First-principles data

1. triclinic Hf12O23 (P1, No. 1): SCAN formation energy per atom -3.65 eV atom⁻¹
2. orthorhombic AlZnBO4 (Pnma, No. 62), interstitial fluorine: the study of a defect (r2SCAN, against HSE06's band edges) formation energy of the defect with the Fermi level at mid-gap, under growth conditions that favour it 2.18 eV, mid-gap formation enthalpy ΔHf of the F interstitial (Δμ_F = 0 relative to the element) -1.09 eV
3. orthorhombic GeOsSe (Pmn2_1, No. 31): r2SCAN+rVV10 elastic shear modulus 114 GPa, Young's modulus E 275 GPa
4. tetragonal PtSi (I4/mcm, No. 140): DFT (r2SCAN) volume per atom 19.9 Å³/atom; vs experiment: PtSi (Pnma): volume 14.95 Å³/atom (diffraction)
5. (001)-oriented tetragonal Au2MoNb2 surface (I4/mmm, No. 139), slab: large: DFT (r2SCAN) r²SCAN adsorption energy of H -0.17 eV, r²SCAN adsorption energy of Cl -1.14 eV, r²SCAN adsorption energy difference ΔE_H* − ΔE_Cl* 0.97 eV
6. trigonal Pt2W2Ti2C3 (P-3m1, No. 164): DFT (r2SCAN) mass density 13.60 g/cm³, atomisation energy per atom 7.10 eV atom⁻¹, DOS at EF 0.524 per eV per atom
7. rhombohedral ZnCrB2O6 (R-3, No. 148): r2SCAN+rVV10 formation energy per atom -2.28 eV atom⁻¹
8. rhombohedral BaGeF6 (R-3m, No. 166): DD-r2SCANH with spin-orbit coupling minimum direct energy gap less the fundamental gap with the dielectric-dependent hybrid DD-r²SCANH 0.00 eV
9. W2Fe2GaSb (I-42d), (213) surface, no spin: r2SCAN+rVV10 (remark: may be polar) surface energy σ 2.80 J m-2
10. orthorhombic Sn2Pd2SmPr3O14 (Pmm2, No. 25), neutral missing oxygen atom, oxygen-rich environment: DFT (r2SCAN) formation energy 2.42 eV
11. rhombohedral Zr4N5 (R-3m, No. 166): DFT (r2SCAN) elastic shear modulus 94 GPa, Young's modulus E 246 GPa
12. Ca3VO4 (I4/mmm): r2SCAN+U volume per atom 12.8 Å³/atom